Formula & Symmetry & System & experiment & Theory & Result \\
\hline
Fe2Co3Ni3 & Pmmm & Pt substituting for Co (next to 2 Co, 4 Fe and 6 Ni), 8.33% Pt & - & PBEsol & spin polarisation near the Fermi level -43.46 %; net spin moment of the cell 46.64 μB; largest spin moment on one atom 2.717 μB \\
Ru$_2$Al$_3$ & I4/mmm, #139 & neutral v$_{\mathrm{Al}}$ center (next to 9 Al and 5 Ru), supercell of 25 atoms & - & optB88-vdW & density of states within about 0.4 eV of the Fermi level 0.444 states/eV per atom \\
FeB-type TiSi & Pnma & neutral Ti vacancy, 32-atom cell, Ti-rich & - & PET-OMat-S (machine-learned potential) & defect formation energy 3.03 eV \\
4H diamond (C) & P6$_3$/mmc, #194 & (0001) face, 12.4 Å slab, dangling bonds saturated with H & - & PBEsol & ionization energy 3.40 eV \\
W2Mo5 & - & (0001) film, about 13 Å thick ({111} on the underlying cubic axes), with Re for the outermost Mo & - & PBE & density of states within about 0.2 eV of the Fermi level 0.646 states/eV per atom \\
SrGaAl & P-6m2, #187 & neutral Al$_{\mathrm{i}}$ center, 24-site supercell, all Δμ = 0 relative to the elemental phases & - & SevenNet-0 (machine-learned potential) & defect formation energy 0.46 eV \\
zinc-blende BN & - & (110) face, 9.0 Å thick film & BN (hexagonal (h-BN), P63/mmc): smallest direct gap 6.45 eV (film, doped, 300 K, photocurrent excitation spectroscopy) & HSE06@PBE & calculated smallest direct gap 4.241 eV \\
FeCoB & Fmmm, #69 & (110) face, 5.3 Å thick film & - & PBEsol & surface energy 3.07 J/m2 \\